DFT results

Within MACE-MPA-0 (machine-learned potential), B2 TiCo is found to have a formation enthalpy of -0.39 eV/atom. In experiments on it, the formation enthalpy is -82.6 kJ/mol (298 K, direct synthesis calorimetry).

ordered Hf₀.₂₅Zr₀.₇₅Se₂ [I4̄2m] was studied in DFT-PBEsol, where its formation enthalpy equals -1.09 eV/atom.

Within rev-vdW-DF2, BN [P-6m2] (+1% uniaxial strain along [11-20]) is found to have a min. optical phonon freq. at Γ (imag. as negative) of 49.06 1/cm.

CsLiSO [P3m1] was studied in DFT-PBE, where its crystal density equals 2.981 g/cm^3, its average nearest-neighbor distance ⟨dNN⟩ equals 2.164 Å, its unit-cell parameter a equals 4.843 Å, its cell length c equals 10.31 Å and its first-shell ⟨d⟩ at the Cs site equals 3.256 Å.